PBE gives Hf2TiCrN4 (space group P2/m) (+1.5% biaxial strain in the (100) plane) a near-Fermi-level density of states (DOS, window half-width ≈ 0.4 eV) of 0.426 states/eV per atom, a largest atomic spin magnetic moment of 1.754 μ_B, a strain-induced change in total energy of 6.857 meV per atom and a ⟨σ_∥⟩ (tension positive) of 6.917 GPa. Experiment gives ZnTe (F-43m) a band gap of 2.25 eV (zinc blende). HSE06 gives ZnTe (space group F-43m) a calculated E_g of 2.00 eV. Experimentally, Ga0.75Al0.25N (alloy, amorphous) has an optical gap of 4.1 eV (film, from transmission cutoff near 300 nm, UV-visible transmission). HSE06@PBE gives ordered Ga0.75Al0.25N (space group Pm) a calculated E_g of 3.47 eV. vdW-DF gives La2RuAlO6 (space group P4/mmm) a near-Fermi-level density of states (DOS, window half-width ≈ 0.2 eV) of 0.292 states/eV per atom and a spin polarization around the Fermi energy of 3.66 %. PBE predicts that ZrPd4AuZn2 (space group R-3m) (at 2.5 GPa) has a cell volume per atom of 15.9 Å³ per atom. PBEsol gives Sn3S2Se (space group Immm) (-1% biaxial strain in the (100) plane) a cell length a of 4.137 Å, a b of 5.756 Å, a c of 12.18 Å, a density of 5.716 g cm⁻³, an average nearest-neighbor distance of 2.867 Å and a minimum first-shell distance around S of 2.861 Å. LDA gives TaTi3Si4 (space group Pmmm) a near-Fermi-level density of states (DOS, window half-width ≈ 0.2 eV) of 0.564 states/eV per atom. r2SCAN predicts that SnGe2Te3 (space group P4/mmm) (at 8 GPa) has a cell length a of 4.149 Å, a c of 17.58 Å, a density of 7.099 g cm⁻³, an average nearest-neighbor distance of 2.892 Å, a minimum first-shell distance around Sn of 2.934 Å and a longest center-to-vertex distance in the Sn coordination polyhedron of 2.983 Å. PBE gives GeSi2N4 (space group Pm) (-0.75% biaxial strain in the (100) plane) a cell length a of 7.808 Å, a b of 2.965 Å, a c of 7.761 Å, a density of 3.920 g cm⁻³, an average nearest-neighbor distance of 1.754 Å and a minimum first-shell distance around Ge of 1.817 Å. PBEsol predicts that Ta5CN4 (space group R-3m) (at 1.5 GPa) has a cell length a of 3.108 Å, a c of 37.93 Å, a density of 15.28 g cm⁻³, an average nearest-neighbor distance of 2.180 Å, a minimum first-shell distance around Ta of 2.167 Å and a longest center-to-vertex distance in the Ta coordination polyhedron of 2.249 Å. PBE gives MgSnZn2O4 (space group P-42m) (at 8 GPa) (remark: without LO-TO splitting) a top zone-centre optical mode of 504 cm^-1. r2SCAN+rVV10 gives In2GaAlO6 (space group Cm) a CBM effective mass of 0.26 m₀. PBE gives SrTaNb2O6 (space group Amm2) a near-Fermi-level density of states (DOS, window half-width ≈ 0.2 eV) of 0.303 states/eV per atom. MACE-MPA-0 (machine-learned potential) gives La2Cu2Ag (space group P4/mbm) a cell volume per atom of 23.8 Å³ per atom. PBEsol predicts that AlB3N2As2 (space group R3m) has a cell length a of 3.150 Å, a c of 30.63 Å, a density of 4.489 g cm⁻³ and an average nearest-neighbor distance of 1.842 Å. PET-OMat-S (machine-learned potential) predicts that ordered Ta0.25Nb0.75P (space group C2) (+3% biaxial strain in the (001) plane) has a lowest optical-branch frequency at the BZ center (negative for an imaginary mode) of 125.4 cm^-1. Stillinger-Weber (force field) gives CdHgSe2 (space group P3m1) (+1.2% uniaxial strain along [1-100]) a cell volume per atom of 28.1 Å³ per atom. RPBE predicts that a two-dimensional structure of SnTe (stannous telluride) (+0.75% uniaxial strain in its plane, at right angles to a shortest lattice vector) (remark: doubtful: the k-points may have missed a band edge, or a crossing of bands) has an electron affinity (EA) of 3.17 eV. PET-OMat-S+D3(BJ) (machine-learned potential) gives Sn2PtS6 (space group P-3m1) (remark: without LO-TO splitting) a top zone-centre optical mode of 360 cm^-1. WC predicts that ordered Sn0.2Si0.8C (space group P3m1) (+2% uniaxial strain along [0001], other dimensions held) has a calculated E_g of 0.69 eV. Measurements on unstrained In6Se7 (P21) find a volume of 25.55 Å³/atom (diffraction). PBE gives In6Se7 (space group P2_1/m) (-1% uniaxial strain along [100]) a cell volume per atom of 27.1 Å³ per atom. PBEsol predicts that NbCoAl2 (space group P4/mmm) (spins alternating (001) planes) has a density of 6.041 g cm⁻³ and an average nearest-neighbor distance of 2.714 Å. PET-OMAD-S (machine-learned potential) gives ZrNb3Mo2N6 (space group P3m1) (remark: without LO-TO splitting) a top zone-centre optical mode of 720 cm^-1. MACE-MPA-0 (machine-learned potential) gives HfZr2Ti2N5 (space group R3m) (+0.75% biaxial strain in the (0001) plane) a cell volume per atom of 11.2 Å³ per atom. r2SCAN predicts that NaMnVF6 (space group P42nm) (+0.5% biaxial strain in the (001) plane) has a magnetization M of 0.78 μ_B/atom. Experiment gives unstrained PdNiAs (majakite) a density of 10.42 g/cm³ (X-ray density). PBE predicts that PdNiAs (space group P-62m) (+1.2% uniaxial strain along [11-20]) has a cell length a of 6.238 Å, a c of 3.764 Å, a density of 9.351 g cm⁻³, an average nearest-neighbor distance of 2.446 Å, a minimum first-shell distance around Pd of 2.548 Å and a longest center-to-vertex distance in the Pd coordination polyhedron of 3.309 Å. PBEsol gives Fe2PdCo (space group P3m1) a density of 9.492 g cm⁻³, an average nearest-neighbor distance of 2.494 Å, a cell length a of 2.602 Å, a c of 8.269 Å and an average nearest-neighbor distance at the 12-coordinate Co site of 2.563 Å. PBE gives In2GaAlN4 (space group P3m1) (-0.5% biaxial strain in the (0001) plane) a directionally averaged hole effective mass (harmonic mean) of 0.298 m₀. r2SCAN predicts that a sheet of TaWS4 (remark: without LO-TO splitting) has a top zone-centre optical mode of 403 cm^-1. HSE06 gives ordered Ge0.75Si0.25O2 (space group Cmmm) a calculated E_g of 3.83 eV. HSE03 gives ordered Ge0.5Si0.5O2 (space group C2) a calculated E_g of 5.91 eV. MACE-MPA-0 (machine-learned potential) predicts that Zn3SSeTe (space group Cm) (-0.8% uniaxial strain along [010]) has a cell volume per atom of 24.2 Å³ per atom.